Simulation summary

## NbNi2Zn3 (P4/mmm, No. 123)
r²SCAN+rVV10 results
near-Fermi-level density of states (DOS, window half-width ≈ 0.2 eV): 0.489 states/eV per atom

## TlGaF6 (R-3, No. 148), -1.5% equibiaxial strain in (0001)
r2SCAN meta-GGA results
remark: doubtful
hole effective mass mh* harmonically averaged over directions: 2.704 m₀

## UAs2O6 (P-3m1, No. 164)
GGA-PBEsol results
remark: doubtful
hole effective mass mh* harmonically averaged over directions: 1.372 m₀

## Hf5Fe4Ge (P4/mmm)
GGA-PBEsol results
lowest Γ-point phonon frequency excluding acoustic modes (imaginary reported as negative): 18.49 cm^-1

## Co6CuAg (Pmm2, No. 25)
r2SCAN meta-GGA results
net spin moment: 1.4 μB per atom

## In2AlGaSe6 (P1), +0.75% uniaxial strain along [001]
HSE06 hybrid DFT results
cell volume per atom: 28 Å³/atom

## Ta4Rh (I4/m)
vdW-DF2 results
cell volume per atom: 18 Å³/atom

## MgCd3Zn2S6 (P3m1, No. 156), -1% equibiaxial strain in (11-20)
PET-MAD-S 1.6 (machine-learned potential) results
strain energy: 1.255 meV per atom
average in-plane stress (σxx + σyy)/2 (tensile > 0): -0.887 GPa

## TaTi2 (Fd-3m, No. 227), fixed TaV2 cell
GGA-PBEsol results
theoretical band gap: 0.0 eV

## L10 AuCu, +0.8% uniaxial deformation along [110]
rev-vdW-DF2 results
remark: doubtful
⟨vF⟩: 9.170 10⁵ m/s

## Ca5Tl4Sn (P4/mmm)
HSE06 hybrid DFT results
theoretical band gap: 0.0 eV

## NiAs-type AlAs, +2% equibiaxial strain in (0001)
DFT-LDA results
near-Fermi-level density of states (DOS, window half-width ≈ 0.2 eV): 0.179 states/eV per atom
⟨vF⟩: 7.334 10⁵ m/s
strain energy: 5.776 meV per atom
average in-plane stress (σxx + σyy)/2 (tensile > 0): 2.953 GPa

## NpBr4 (I4_1/amd, No. 141), +0.75% equibiaxial strain in (100)
GGA-PBEsol results
remark: doubtful
near-Fermi-level density of states (DOS, window half-width ≈ 0.2 eV): 1.504 states/eV per atom
spin polarization P close to the Fermi level: 100 %

## CaTiIrAl (P-42m)
r²SCAN+rVV10 results
remark: doubtful: the gap is so narrow that the bands may be crossed or inverted
theoretical band gap: 0.1 eV

## C16H6S6 (C2/c, No. 15), under 3 GPa pressure
DFT-LDA results
hole effective mass mh* harmonically averaged over directions: 0.960 m₀

## LiZn2GaO4 (I-42m)
MACE-MPA-0 (machine-learned potential) results
isotropic shear modulus μ (Hill approximation): 47.39 GPa
Hill-averaged Young's modulus: 124.3 GPa
second-order elastic constant C11: 140.7 GPa
second-order elastic constant C12: 89.23 GPa
second-order elastic constant C13: 95.99 GPa
second-order elastic constant C33: 142.7 GPa

## Be4CdS5 (P3m1, No. 156)
GGA-PBEsol results
hole effective mass mh* harmonically averaged over directions: 0.730 m₀

## TiTa2W8 (C2/m, No. 12)
GGA-PBEsol results
cell volume per atom: 16 Å³/atom

## SnGeSeTe (R3m, No. 160)
vdW-DF3-opt1 results
remark: doubtful: it includes the strain energy of another functional's geometry
heat of formation: -0.3 eV atom⁻¹

## LiTiRhGe (F-43m)
DD-r²SCANH results
theoretical band gap: 1.6 eV

## ReFeGe (P6_3/mmc, No. 194)
GGA-PBEsol results
theoretical band gap: 0.0 eV

## Mo2NiPt (Pmm2, No. 25)
r2SCAN meta-GGA results
near-Fermi-level density of states (DOS, window half-width ≈ 0.2 eV): 0.767 states/eV per atom
⟨vF⟩: 3.463 10⁵ m/s

## BaCu2O2 (I4_1/amd, No. 141), +2% equibiaxial strain in (001)
r2SCAN meta-GGA results
remark: doubtful
c lattice constant: 9.895 Å
shortest bond length from Ba to its first coordination sphere: 2.602 Å
measured: unstrained BaCu2O2 (I41/amd): a = 5.722, c = 10.064 Å (diffraction)

## PdIn2 (I4/mcm)
MACE-MPA-0 (machine-learned potential) results
second-order elastic constant C44: 22.47 GPa
VRH Poisson's ratio: 0.334
vL (polycrystal): 3.386 km/s
polycrystalline shear wave velocity: 1.690 km/s
θD from elastic constants: 204.2 K